First-principles data

PBE run on GeSi₂N₄ (Cc), neutral vacancy on the germanium sublattice (V(Ge)), periodic cell with 28 atoms finished: mean outward shift of the defect site's first shell of neighbours = 0.015 Å, largest shift of a host atom = 0.100 Å
PBEsol run on Ti3Pb (P63/mmc), (0001) surface, 9.5 Å film finished: surface energy = 1.6 J/m²
PBEsol run on CuZn (R-3m), (10-10) facet, 6.0 Å thick layer finished: work function = 4.5 eV
r²SCAN run on LaYPt4Si4 (Cmmm), neutral Pt vacancy (site 1 of 2), 30-atom cell, from the pure elements (remark: doubtful: it includes the strain energy of another functional's geometry) finished: formation energy = 3.3 eV
PBE run on TiC₂O₆ (C222) (remark: doubtful: the cell and its end members may not have kept one structure) finished: energy of mixing from TiO2 and CO2 in the P6222 structure = -112.2 meV/atom
PBEsol run on hexagonal manganese antimonide, (10-10) facet, 14.2 Å thick layer finished: work function = 4.6 eV
PBE run on sulphur (P3₂21), substitutional selenium atom (Se(S)), substitution level 1/27 finished: calculated widest gap near the Fermi level = 2.308 eV, calculated gap between filled and empty levels = 2.308 eV [measured: undoped S (Fddd): band gap = 2.65 eV (direct)]
PBE run on Ti3CN2 (P-3m1), neutral N vacancy, 24-atom cell finished: mean outward shift of the defect site's first shell of neighbours = 0.067 Å, largest shift of a host atom = 0.073 Å
PBEsol run on ZnCdGaAl₃O₈ (R3m), neutral cadmium-on-aluminum antisite defect (Cd(Al)), relative to the pure elements, supercell of 28 atoms (remark: doubtful) finished: formation energy = 7.3 eV
PBEsol run on PbBi, (110) surface slab, ~12 Å slab cut parallel to the {100} planes of the cubic parent structure finished: work function = 3.9 eV
PBEsol run on chalcopyrite AGS finished: lattice constant a = 5.650 Å, lattice constant c = 10.49 Å, density = 4.796 g/cm³, mean distance to the nearest neighbour = 2.340 Å, mean distance from S to its 4 nearest neighbours = 2.394 Å [measured: a = 5.75 Å (chalcopyrite, 300 K), density = 4.7 g/cm³ (chalcopyrite, 298 K)]
r²SCAN run on ordered Mg₀.₂₅Zn₀.₇₅O (Amm2) finished: mean electron effective mass = 0.26 electron masses
r²SCAN run on beta-quartz beryllium fluoride finished: lattice constant a = 4.864 Å, lattice constant c = 5.335 Å, density = 2.143 g/cm³, mean distance to the nearest neighbour = 1.545 Å, mean distance from Be to its 4 nearest neighbours = 1.545 Å [measured: a = 4.9, c = 5.38 Å (diffraction); BeF2 (amorphous): density = 1.986 g/cm³ (298 K)]
PBEsol run on Bi₄Sb₂Te₉, neutral bismuth-on-antimony antisite defect (Bi(Sb)) in a sheet, periodic cell with 30 atoms finished: ionization potential = 5.2 eV
rSCAN run on AlGaPAs (Cm) (remark: doubtful: it includes the strain energy of another functional's geometry) finished: energy of mixing from Ga2PAs and Al2PAs in the P3m1 structure = 6.213 meV/atom
PBEsol run on IrCoSi₂ (P2₁), (001) facet, 9.2 Å thick layer finished: surface energy = 1.8 J/m²
PBEsol run on RhNiAs (P4/nmm), (100) facet, 3.6 Å thick layer finished: work function = 4.9 eV
revTPSS run on Ag₄WO₄ (I4/mmm), (001) facet, 9.7 Å thick layer finished: ionization potential = 5.2 eV
PBE run on fcc metallic lithium, (110) facet, 10.7 Å thick layer finished: density of states within about 0.2 eV of the Fermi level = 0.522 states/eV per atom
PBEsol run on Sc₃InGa₂N₆ (P3m1) finished: formation energy = -1.0 eV per atom
MACE-MPA-0+D3(BJ) (machine-learned potential) run on Ba2SeSO6 (Pm) finished: shear modulus (Hill average) = 25.12 GPa, Young's modulus (Hill average) = 64.66 GPa, highest zone-centre vibration of the computed cell = 882.7 cm⁻¹, energy of mixing from BaSO3 and BaSeO3 in the P21/m structure = 1.530 meV/atom, Poisson's ratio (Hill average) = 0.287, longitudinal speed of sound in a polycrystal = 4.257 km/s
PBE run on Pt2Mo-type VNi₂, (001) facet, 3.8 Å thick layer finished: work function = 5.0 eV
PBE+D4 run on rocksalt calcia, (001) facet, 14.2 Å thick layer finished: electron affinity = 1.1 eV [measured: CaO (Fm-3m): electron affinity = 1 eV]
MACE-MPA-0+D3(BJ) (machine-learned potential) run on zinc-blende ZnS (F-43m), (110) surface, 3.9 Å film finished: surface energy = 0.6 J/m²
PBEsol run on CrSi2-type tantalum digermanide, (0001) facet, 11.2 Å thick layer finished: surface energy = 2.0 J/m²
PBEsol run on WMoIn₂As₂ (C2/m) finished: shortest distance between two atoms = 2.651 Å
HSE06 run on wurtzite indium(III) nitride finished: calculated band gap = 0.6 eV [measured: band gap = 0.68 eV (300 K, direct)]
PET-MAD-S 1.6 (machine-learned potential) run on Rb₂CaHfSe₄ (C2/m), (010) facet, 8.1 Å thick layer finished: surface energy = 0.4 J/m²
PBEsol run on Ti₆InAlC₂ (P4/mmm), zinc incorporated on the aluminum sublattice (Zn(Al)), substitution level 1/4 finished: density of states within about 0.4 eV of the Fermi level = 0.654 states/eV per atom
PBE run on chalcopyrite CuBS₂, neutral vacancy on the copper sublattice (V(Cu)), relative to the pure elements, supercell of 32 atoms (remark: doubtful: it includes the strain energy of another functional's geometry) finished: formation energy = 0.3 eV
revPBE run on zincblende cadmium(II) oxide finished: calculated band gap = 0.0 eV [measured: CdO (Fm-3m): optical gap = 2.29 eV (polycrystal, direct, Burstein-shifted, electron concentration 0.9 to 1.6e20 cm-3, photocurrent quantum yield spectra)]
HSE06@PBE run on disodium tellurite (Pma2), (100) facet, 21.2 Å thick layer finished: electron affinity = 1.2 eV